Simulation summary

crystal	symmetry	case	method	remark	result	lab value
HfN₄Nb₂Ta	P2/m, no. 10	pressurized to 2.5 GPa	DFT-PBE	-	atomic volume 11 A^3/atom	-
GeSi3	R3m	-1.5% biaxial strain in the (0001) plane	Tersoff (force field)	without LO-TO splitting	highest Γ-point phonon frequency 536 cm^-1	Si0.75Ge0.25 (diamond-type random alloy, Fd-3m): highest zone-centre phonon = 502 cm⁻¹ (film, 300 K, Raman scattering)
rutile tantalum(IV) oxide	-	under biaxial strain of -0.5% in the (001) plane	PET-MAD-S 1.6 (machine-learned potential)	-	atomic volume 12 A^3/atom	unstrained TaO2 (I41/a): volume = 11.31 Å³/atom (diffraction)
germanium(IV) sulfide	I4̄2d, no. 122	uniaxially strained by +1% along [110]	DFT-PBE	-	⟨ε⊥⟩ -0.216 %	-
rock-salt aluminium nitride	-	-	AM05	-	Hill shear modulus 229.2 GPa; polycrystalline Young's modulus (Hill) 533.1 GPa; energy relative to wurtzite 94.93 meV/atom; polycrystalline Poisson's ratio ν (Hill average) 0.163; polycrystalline longitudinal sound velocity 11.75 km s⁻¹	AlN (P63mc): shear modulus = 137 GPa (ceramic, 298 K), Poisson's ratio = 0.238 (ceramic, hot pressed, 1% porosity), longitudinal speed of sound = 10.72 km/s (ceramic, hot pressed, 1% porosity); AlN (hexagonal, P63mc): Young's modulus = 350 GPa (ceramic, approximate)
fcc platinum	-	-	MS2	-	B0 293 GPa	bulk modulus = 282.7 GPa (fcc, 300 K)
La₃Tl	Pm3̄m, no. 221	under biaxial strain of +0.5% in the (001) plane	DFT-PBEsol	-	electronic density of states near the Fermi level (within about 0.2 eV) 1.380 states/eV per atom; energy relative to the unstrained structure 0.248 meV/atom; mean in-plane stress (negative in compression) 0.266 GPa	-
CuF	I4/mmm	-	WC	-	theoretical E_gap 0.0 eV	-